Formula, Symmetry, Case, Functional, Remark, Result, lab value
Bi2TeO6, Aea2, -, DFT (r2SCAN), -, formation energy from the elements -1.31 eV/atom, -
NiAs-type AlAs, -, under uniaxial strain of +2% in the [0001] direction, hybrid DFT (HSE06), -, atomic volume 18.2 Å³/atom, unstrained AlAs (F-43m): volume 22.67 Å³/atom (diffraction)
Hg4CdMgS6, Cm, under uniaxial strain of -0.8% in the [100] direction, DFT (r2SCAN), -, "hole effective mass mh* harmonically averaged over directions 0.290 m0; strain energy per atom 0.248 meV per atom; σ (uniaxial, tension positive) -0.355 GPa", -
Cu4PbSrO6, C2/m, -, GAM, -, formation energy from the elements -0.76 eV/atom, -
Nb2VN3, R32, "+2.4% uniaxial strain along [1-100], other dimensions held", DFT (PBEsol), -, "density of states within about 0.2 eV of the Fermi energy 0.150 states/eV per atom; strain energy per atom 9.703 meV per atom; σ (uniaxial, tension positive) 13.14 GPa", -
Ba3GeAlSn2, Imm2, -, hybrid DFT (HSE06), without LO-TO splitting, highest phonon wavenumber at q = 0 (without LO–TO splitting) 327 cm^-1, -
InAu2Co2Sb, P-6m2, -, DFT (r2SCAN), -, calculated bandgap energy 0.00 eV, -
Ni4Pt4Fe5, I4/m, at p = 4 GPa, DFT (PBEsol), -, a 9.375 Å; unit cell dimension c 3.598 Å; density 13.59 g/cm³; mean distance to the closest neighbouring atom 2.513 Å; minimum first-shell coordination distance d_min of Pt 2.519 Å; longest Pt bond length in the first coordination shell 2.714 Å, -